Simulation summary

AlZnTi4N2 in P-6m2; PET-OMat-S (machine-learned potential); elastic constant C44: 88.66 GPa; Hill-averaged Poisson ratio: 0.223; polycrystalline longitudinal elastic wave velocity vl: 7.218 km/s; isotropic aggregate VS: 4.309 km/s; Debye temperature ΘD from the average sound velocity: 599.9 K
Ga2AlAg3Se6 in C2; DFT-r2SCAN; mean atomic volume: 24.7 Å3/atom
TeSe2 in R-3m; DFT (LDA); mean atomic volume: 25.9 Å3/atom
InGa3AsBi3 in Amm2, -0.5% biaxial strain in the (001) plane; DFT (LDA); calculated band gap: 0.00 eV
PbCdTl2Br6 in R3; SevenNet-l3i5 (machine-learned potential); modulus of rigidity (Hill average): 3.25 GPa; Hill-averaged Young's modulus: 9.24 GPa; elastic constant C11: 27.13 GPa; elastic constant C12: 23.16 GPa; elastic constant C13: 15.82 GPa; elastic constant C33: 22.46 GPa
AlGa2N2Sb in Cm; PET-OMAD-S (machine-learned potential); lowest ω_opt(Γ) (< 0 if imaginary): 74.36 cm^-1
ZnHgMgSSe2 in Cc; TPSSh; formation energy referenced to the Imm2 phases of Mg2ZnSSe2 and Hg2ZnSSe2: 1.194 meV atom⁻¹
CaTiGa in P4/nmm; PET-MAD-S 1.6 (machine-learned potential); bulk elastic modulus: 64 GPa
Be5HgCdS7 in R3m; DFT-r2SCAN; theoretical density: 4.014 g cm⁻³; mean distance to the closest neighbouring atom: 2.147 Å; a-axis length: 3.604 Å; lattice constant c: 64.25 Å; mean bond length between the Be site and its 4 nearest neighbours: 2.159 Å
GaB3N4 in Cm; PET-OMAD-S (machine-learned potential); polycrystalline longitudinal elastic wave velocity vl: 11.17 km/s; isotropic aggregate VS: 6.676 km/s; Debye temperature ΘD from the average sound velocity: 1140 K
Pt4Au in C2/m; PBEsol+SOC; N(E) within ~0.2 eV of EF: 1.265 states/eV per atom
chalcopyrite ZnGeN2; PET-OMat-S (machine-learned potential); lowest ω_opt(Γ) (< 0 if imaginary): 162.1 cm^-1
ZrTi2O6 in Cm, at 5 GPa; DFT-HSE06; calculated minimum direct energy gap: 4.784 eV
TlHCl in I4/mmm; DFT-r2SCAN (remark: doubtful: two programs disagree under PBEsol); mean atomic volume: 29.3 Å3/atom
MgBeSi2As4 in I-42m, on the lattice of BeMgGe2As4; DFT-r2SCAN; mean distance to the closest neighbouring atom: 2.362 Å; mean bond length between the Si site and its 4 nearest neighbours: 2.436 Å
Cu2Ba in P6/mmm, on the lattice of BaAu2; DFT-r2SCAN; mean distance to the closest neighbouring atom: 3.027 Å; mean bond length between the Cu site and its 3 nearest neighbours: 2.792 Å
fluorite-type Al2Pt, -2.4% uniaxial strain along [111]; MEAM (force field); lowest ω_opt(Γ) (< 0 if imaginary): 333.7 cm^-1
antiperovskite Mn4N, +1.5% uniaxial strain along [001], other dimensions held; DFT-HSE06; lowest ω_opt(Γ) (< 0 if imaginary): 186.0 cm^-1
CoKS2 in R3m; PET-OMat-S (machine-learned potential); bulk elastic modulus: 62 GPa
ZrY3O in Pm-3m; AM05; N(E) within ~0.2 eV of EF: 1.255 states/eV per atom
Ni2TiZrGe4 in P4mm; DFT-r2SCAN (remark: doubtful: the cells may be in different spin or electronic states, so their differences needn't come from the stated change); N(E) within ~0.2 eV of EF: 0.665 states/eV per atom
InAlZnO4 in Imma; DFT-r2SCAN (remark: doubtful); directional harmonic mean hole mass ⟨1/mh*⟩⁻¹: 1.367 mₑ
Fe4RuNb in F-43m; WC; N(E) within ~0.2 eV of EF: 1.325 states/eV per atom; spin polarization P close to the Fermi level: -21.62 %; largest on-site spin moment: 2.045 Bohr magnetons
Pt4La4IBr3 in Cm; rVV10; mean atomic volume: 31.0 Å3/atom
body-centered cubic Au; EAM (force field); mean atomic volume: 17.3 Å3/atom; vs measured: Au (Fm-3m): volume = 16.88 Å³/atom (293 K, diffraction)
InGa3AsP3 in R3m; PET-OMAD-S (machine-learned potential); mean atomic volume: 22.1 Å3/atom
Sr6SSe3Te2 in C2/m; r2SCAN+rVV10 (remark: doubtful: it includes the strain energy of another functional's geometry); E_f: -2.27 eV/atom
Zn2LiNaK2Se4 in C222; r2SCAN+SOC; E_f: -1.15 eV/atom
Ge3Si2C in I-4m2, +1% biaxial strain in the (001) plane; PBEsol+D3(BJ); N(E) within ~0.2 eV of EF: 0.047 states/eV per atom
H-LaBO3; DFT-r2SCAN; modulus of rigidity (Hill average): 45.41 GPa; Hill-averaged Young's modulus: 119.8 GPa; Hill-averaged Poisson ratio: 0.319; polycrystalline longitudinal elastic wave velocity vl: 5.782 km/s; isotropic aggregate VS: 2.979 km/s
CdCu2SiS4 in I-42m; PET-OMAD-S (machine-learned potential); mean atomic volume: 18.6 Å3/atom; vs measured: CdCu2SiS4 (Pmn21): volume = 19.24 Å³/atom (diffraction)
AlGa2InSb4 in R3m; DFT-r2SCAN; theoretical density: 5.221 g cm⁻³; mean distance to the closest neighbouring atom: 2.679 Å; a-axis length: 4.417 Å; lattice constant c: 43.38 Å; mean bond length between the Sb site and its 4 nearest neighbours: 2.708 Å